{"formula": "PtSnTe4", "sg": "Imma", "xc": "PBEsol", "bulk modulus B [GPa]": 24}
{"formula": "ordered InP0.5Sb0.5", "sg": "C2/m", "xc": "HSE06", "cell volume per atom [Å³/atom]": 24.2}
{"formula": "PdPtNb2", "sg": "I4/mmm", "xc": "N12", "formation energy [eV per atom]": -0.45}
{"formula": "CaSF", "sg": "C2/m", "xc": "SOGGA", "static k value": 8.9}
{"formula": "chalcopyrite CuInSe2", "sg": "I-42d", "measured": "volume = 24.30 Å³/atom (293 K, diffraction)", "xc": "LDA", "cell volume per atom [Å³/atom]": 23.3}
{"formula": "Al3Rh", "sg": "Pm-3n", "xc": "PBEsol", "remark": "without LO-TO splitting", "highest-frequency Γ mode without LO–TO splitting [cm-1]": 577}
{"formula": "GaIn2Na3O6", "sg": "P-31m", "case": "uniaxial strain ∥ [0001]: +2%", "xc": "PBEsol", "calculated min. direct gap [eV]": 2.090}
{"formula": "VNb3Ta2N6", "sg": "P-6m2", "xc": "optPBE-vdW", "cell volume per atom [Å³/atom]": 10.5}
{"formula": "CaIrGaAl", "sg": "R3m", "xc": "PET-OMAD-S (machine-learned potential)", "cell volume per atom [Å³/atom]": 20.5}
{"formula": "Be3MgSeTe3", "sg": "R3m", "case": "-2.4% uniaxial strain along [0001]", "xc": "PBEsol", "elastic strain energy [meV/atom]": 4.706, "uniaxial stress σ (positive in tension) [GPa]": -2.710}
{"formula": "Pt3Se6S2", "sg": "P1", "xc": "r²SCAN", "mean S–neighbor distance (3 nearest neighbors) [Å]": 2.420}
{"formula": "ScAsO3", "sg": "R3m", "xc": "SevenNet-0 (machine-learned potential)", "cell volume per atom [Å³/atom]": 14.9}